DFT results

crystal  symmetry  system  functional  remark  result  observed
manganese monoboride  Cmcm  -  hybrid DFT (HSE06)  -  electronic density of states near the Fermi level (within about 0.2 eV) 0.254 states/eV per atom; spin polarization ratio near the Fermi energy -11.65 %; max. atomic spin moment m_s 2.879 μB  -
TaW2MoP4  P-6m2  -  SevenNet-l3i5 (machine-learned potential)  -  volume 15.0 Å³/atom  -
scheelite-type strontium molybdate  -  Cu incorporated on the Mo sublattice, substituted fraction x = 1/4  SCAN+rVV10  -  total spin moment m_s of the cell 5 μB; max. atomic spin moment m_s 0.965 μB  -
CoNi3B4  Pm  -  DFT-PBEsol  -  K_0 293 GPa  -
FePt3Ni4  Immm  -  mBEEF  -  electronic density of states near the Fermi level (within about 0.2 eV) 0.799 states/eV per atom; spin polarization ratio near the Fermi energy -70.72 %; max. atomic spin moment m_s 3.374 μB  -
Mn2CoAl  F-43m  -  MS0  doubtful: the run may have ended in a false, metastable or unconverged electronic or spin state  max. atomic spin moment m_s 3.551 μB  -
dititanium nitride  P-31m  -  DFT (LDA)  -  electronic density of states near the Fermi level (within about 0.2 eV) 0.869 states/eV per atom  -
MgMnAu2(110)  Fm-3m  d_slab = 4.5 Å  hybrid DFT (HSE06)  -  net magnetization 1.16 Bohr magnetons per atom  -
Ni6CuGe  P-6m2  neutral vacant Ni site (site 2 of 2), relative to the pure elements, supercell of 24 atoms  PET-OMat-S (machine-learned potential)  -  formation energy E_f 1.10 eV  -
niobium disulfide  R3m  2D slab, 1 monolayer  r²SCAN+D3(BJ)  -  formation energy per atom -1.16 eV atom⁻¹  -
ordered Hf0.6Ti0.4SSe  Cm  2D slab, 2L  HSE06+D3(BJ)  -  calculated band gap 0.81 eV  -
rock-salt tantalum carbide  Fm-3m  Y incorporated on the Ta sublattice, substituted fraction x = 1/16  DFT (LDA)  doubtful: it includes the strain energy of another functional's geometry  ΔE_sub 0.92 eV  -
Na3Ca2BiO6  Fddd  -  DFT (r2SCAN)  -  length of lattice vector a 6.698 Å; b 9.605 Å; unit-cell edge length c 19.97 Å  a = 6.704, b = 9.625, c = 19.947 Å (294 K, diffraction, on the paper's own axes)
CuMnBiSe3  P21/m  (010) surface, 7.9 Å film  DFT (LDA)  not the ground state  max. atomic spin moment m_s 4.116 μB  -
GeSi2C3  Cm  neutral vacant C site (site 3 of 3), 54-atom simulation cell  hybrid DFT (HSE06)  -  maximum change in position of a host atom 0.759 Å  -
V4C3  R-3m  (11-20) surface, 7.2 Å film  N12  doubtful: it includes the strain energy of another functional's geometry  surface energy γ 3.43 J/m2  -
ordered WSe1.5Te0.5  Pmm2  Bi incorporated on the W sublattice (site 1 of 4), substituted fraction x = 1/8  DFT (r2SCAN)  -  total spin moment m_s of the cell 1 μB; max. atomic spin moment m_s 0.234 μB  -
RhCu2Zn5  C2/m  neutral vacant Zn site (next to 4 Rh and 8 Zn), 32-atom simulation cell  DFT (r2SCAN)  -  electronic density of states near the Fermi level (within about 0.4 eV) 0.273 states/eV per atom  -
CdFe2O4  I41/amd  neutral F interstitial, 28-atom cell  DFT-PBEsol  doubtful  max. atomic spin moment m_s 3.639 μB  -
BiSbSe2Te  P21/m  2D slab, 2L  TM  -  EA 4.63 eV  -
CdIn2SeTe3  P1  Zr incorporated on the In sublattice (site 1 of 2), substituted fraction x = 1/10  AM05  doubtful: the moment doesn't fit the electron count, so bands are partly filled on this k-mesh  calculated maximum bandgap in the neighbourhood of the Fermi energy 1.030 eV; calculated energy gap between occupied and unoccupied states 0.000 eV  -
UPtAl  P-62m  -  DFT (LDA)  -  electronic density of states near the Fermi level (within about 0.2 eV) 1.834 states/eV per atom; spin polarization ratio near the Fermi energy 68.86 %; max. atomic spin moment m_s 1.672 μB  ordered moment = 1.16 μB (for U, 2 K, polarized neutron diffraction)
K3ZnF6  P-1  O incorporated on the F sublattice (site 1 of 3), substituted fraction x = 1/18  DFT (r2SCAN)  -  electronic density of states near the Fermi level (within about 0.4 eV) 0.495 states/eV per atom  -
HfTa3Si2  Fmm2  neutral C interstitial, 36-atom cell  DFT (r2SCAN)  -  electronic density of states near the Fermi level (within about 0.4 eV) 0.480 states/eV per atom  -
HfTi2Fe3Ir2RhGa3  Cm  -  MACE-MPA-0 (machine-learned potential)  -  isotropic aggregate V_S 2.698 km s⁻¹; Θ_D (elastic) 372.9 K  -
BaZn2AlGe(100)  I4mm  d_slab = 6.7 Å  DFT (r2SCAN)  -  work function Φ 3.47 eV  -
ordered Ga0.25Al0.75P0.75As0.25  Pm  neutral Al antisite on the P site (next to 3 Al and 1 Ga), relative to the pure elements, supercell of 32 atoms  MACE-MPA-0 (machine-learned potential)  -  formation energy E_f 2.73 eV  -
ZrWMoS6  -  neutral vacant S site (next to 2 Mo and 1 W) in a sheet, relative to the pure elements, supercell of 27 atoms  hybrid DFT (HSE06)  doubtful: it includes the strain energy of another functional's geometry  formation energy E_f 3.23 eV  -
HfZr2NbN4  P4/mmm  -  DFT-PBEsol  -  lowest optical-branch frequency at the BZ center (negative for an imaginary mode) 121.0 cm-1  -
FePtPd2Ni4  Pmmm  neutral Fe antisite on the Pt site, 32-atom simulation cell  DFT-PBEsol  -  electronic density of states near the Fermi level (within about 0.4 eV) 1.108 states/eV per atom; spin polarization ratio near the Fermi energy -47.49 %; total spin moment m_s of the cell 28.97 μB; max. atomic spin moment m_s 3.094 μB  -
HfPtS3Se  Pm  2D slab, 2L  rVV10  -  energy of cleavage 0.43 J/m2  -
Zr3RuO(110)  Cmcm  d_slab = 9.4 Å  DFT-PBEsol  -  electronic density of states near the Fermi level (within about 0.2 eV) 0.790 states/eV per atom  -